Calculated properties

antifluorite Na2Te was studied in PBEsol, where its bulk modulus equals 20 GPa.
antifluorite Mg2Ge (space group #225) was studied in PBE, where its bulk modulus equals 50 GPa. Experiment gives Mg2Ge (Fm-3m) a bulk modulus of 54.6 GPa (Voigt average from measured stiffnesses).
VMoC (space group #156) was studied in PBEsol, where its bulk modulus equals 262 GPa.
fluorite CaF2 was studied in PBEsol, where its bulk modulus equals 87 GPa. Measurements on it find a bulk modulus of 84.5 GPa (adiabatic).
AlNbC2 (space group #187) was studied in PET-OMAD-S (machine-learned potential), where its bulk modulus equals 219 GPa.
Within PBEsol, MgZnTe2 (space group #115) (-1.5% biaxial strain in the (001) plane) is found to have a bulk modulus of 46 GPa.
Within PBE, B2 CaCd (space group Pm-3m) is found to have a bulk modulus of 32 GPa.
wurtzite ZnS (space group P63mc) (-2% biaxial strain in the (0001) plane) was studied in PBEsol, where its bulk modulus equals 88 GPa. Measurements on unstrained ZnS (P63mc) find a bulk modulus of 76 GPa (single crystal).